First-principles data

crystal, symmetry, case, lab value, functional, remark, result
orthorhombic ordered Mg0.5Hg0.5Se0.25Te0.75, Pmm2, -, -, rSCAN, -, calculated maximum bandgap in the neighbourhood of the Fermi energy 0.771 eV; calculated occupied-unoccupied gap 0.771 eV
orthorhombic ordered Cd0.25Zn0.75S0.5Te0.5, Cmm2, -, -, r²SCAN, -, calculated maximum bandgap in the neighbourhood of the Fermi energy 1.165 eV; calculated occupied-unoccupied gap 1.165 eV
trigonal Ge3N4 (trigermanium tetranitride), P31c, "neutral vacancy on the Ge sublattice (site 1 of 2), 28-atom supercell", -, GGA-PBEsol, -, calculated maximum bandgap in the neighbourhood of the Fermi energy 1.530 eV; calculated occupied-unoccupied gap 0.000 eV
MgZnO2, P-6m2, "Cu substituting for Mg, 1 in 8", Mg0.5Zn0.5O (alloy): band gap = 4.5 eV (film), HSE, -, calculated maximum bandgap in the neighbourhood of the Fermi energy 3.002 eV; calculated occupied-unoccupied gap 3.002 eV; net spin magnetisation per cell 1 μ_B; max. atomic spin moment ms 0.754 μ_B
triclinic gallium aluminum oxide GaAlO3, P1, "neutral vacancy on the O sublattice (site 3 of 6), 30-atom supercell", "GaAlO3 (alloy, R-3c): band gap = 6.45 eV (film, XPS energy-loss onset)", GGA-PBE, -, calculated maximum bandgap in the neighbourhood of the Fermi energy 3.116 eV; calculated occupied-unoccupied gap 3.116 eV
ZrS2, -, "neutral Zr vacancy in a sheet, 36-atom cell", -, PW91, -, calculated maximum bandgap in the neighbourhood of the Fermi energy 1.309 eV; calculated occupied-unoccupied gap 1.309 eV
SnSSe, P3m1, "neutral S vacancy (site 2 of 2), 24-atom cell", "SnSSe (alloy, P-3m1): band gap = 1.59 eV (nanostructure, diffuse reflectance)", r2SCAN0, -, calculated maximum bandgap in the neighbourhood of the Fermi energy 1.745 eV; calculated occupied-unoccupied gap 1.745 eV
B6As, R-3m, -, band gap = 3.47 eV, MS2, -, calculated maximum bandgap in the neighbourhood of the Fermi energy 2.853 eV; calculated occupied-unoccupied gap 2.853 eV
trigonal scandium lutetium aluminum oxide ScLuAl2O6, P-3m1, -, -, HSE, -, calculated maximum bandgap in the neighbourhood of the Fermi energy 5.703 eV; calculated occupied-unoccupied gap 5.703 eV
BaTiO3, Amm2, -, BaTiO3 (tetragonal perovskite): band gap = 3.2 eV (approximate value), r²SCAN, -, calculated maximum bandgap in the neighbourhood of the Fermi energy 2.509 eV; calculated occupied-unoccupied gap 2.509 eV
orthorhombic ordered In0.5Ga0.5P0.75As0.25, Pmm2, "neutral vacancy on the As sublattice, 32-atom supercell", -, GGA-PBE, "doubtful: the moment doesn't fit the electron count, so bands are partly filled on this k-mesh", calculated maximum bandgap in the neighbourhood of the Fermi energy 0.649 eV; calculated occupied-unoccupied gap 0.000 eV
monoclinic ordered W0.5Mo0.5Se1.75Te0.25, Pm, "neutral vacancy on the Se sublattice (site 7 of 7), 24-atom supercell", -, HSE06@PBE, -, calculated maximum bandgap in the neighbourhood of the Fermi energy 0.696 eV; calculated occupied-unoccupied gap 0.696 eV
cubic Li2WO4 (dilithium tungstate), Fd-3m, "neutral O interstitial, 28-atom supercell", "undoped Li2WO4 (R-3): optical gap = 4.1 eV (direct allowed Tauc fit, UV-Vis Kubelka-Munk Tauc plot)", HSE06@PBE, -, calculated maximum bandgap in the neighbourhood of the Fermi energy 5.459 eV; calculated occupied-unoccupied gap 5.459 eV
tetragonal lead titanium oxide, P4mm, "substitutional In on the Pb site, with 25% indium", -, HSE, doubtful, calculated maximum bandgap in the neighbourhood of the Fermi energy 1.023 eV
α-elemental boron, R-3m, -, B (phase not stated): band gap = 1.55 eV (298 K), r²SCAN, -, calculated maximum bandgap in the neighbourhood of the Fermi energy 1.632 eV; calculated occupied-unoccupied gap 1.632 eV
tetragonal Mg2 S1 Se2 Zn1, I-4m2, "substitutional As on the Zn site, with 11.1% arsenic", -, LDA, -, calculated maximum bandgap in the neighbourhood of the Fermi energy 1.233 eV; calculated occupied-unoccupied gap 0.000 eV
zinc-blende boron monophosphide, F-43m, -, band gap = 2.0 eV (298 K), PBEsol+D3(BJ), -, calculated maximum bandgap in the neighbourhood of the Fermi energy 1.124 eV; calculated occupied-unoccupied gap 1.124 eV
rhombohedral C2 Si1 Zr1, R3m, "substitutional Al on the Si site, 1/7 substitution", -, r²SCAN, -, calculated maximum bandgap in the neighbourhood of the Fermi energy 1.322 eV; calculated occupied-unoccupied gap 0.000 eV
trigonal Ag6 As4 Na3 P2 Sc3, P321, "neutral vacancy on the As sublattice (next to 6 Ag and 3 Na), 36-atom supercell", -, LDA, -, calculated maximum bandgap in the neighbourhood of the Fermi energy 0.341 eV; calculated occupied-unoccupied gap 0.000 eV
Mg2SeTe, Pmn21, -, -, HSE, -, calculated maximum bandgap in the neighbourhood of the Fermi energy 2.805 eV; calculated occupied-unoccupied gap 2.805 eV
La5YO9, P3m1, -, -, HSE06@PBE, doubtful, calculated maximum bandgap in the neighbourhood of the Fermi energy 5.581 eV; calculated occupied-unoccupied gap 5.581 eV
tetragonal ordered AlP0.5Sb0.5, P-4m2, -, -, HSE, -, calculated maximum bandgap in the neighbourhood of the Fermi energy 1.268 eV; calculated occupied-unoccupied gap 1.268 eV
monoclinic ordered GaP0.2As0.8, Cm, "substitutional In on the Ga site (site 3 of 5), 1/15 substitution", "GaP0.2As0.8 (alloy, F-43m): band gap = 1.67 eV (polycrystal, 1e+17 carriers per cm³, 300 K, direct, electroreflectance)", GGA-PBEsol, -, calculated maximum bandgap in the neighbourhood of the Fermi energy 0.569 eV; calculated occupied-unoccupied gap 0.569 eV
trigonal ordered Sn0.2Si0.8C, P3m1, "substitutional B on the C site (site 3 of 5), 1/20 substitution", -, LDA, -, calculated maximum bandgap in the neighbourhood of the Fermi energy 1.089 eV; calculated occupied-unoccupied gap 0.000 eV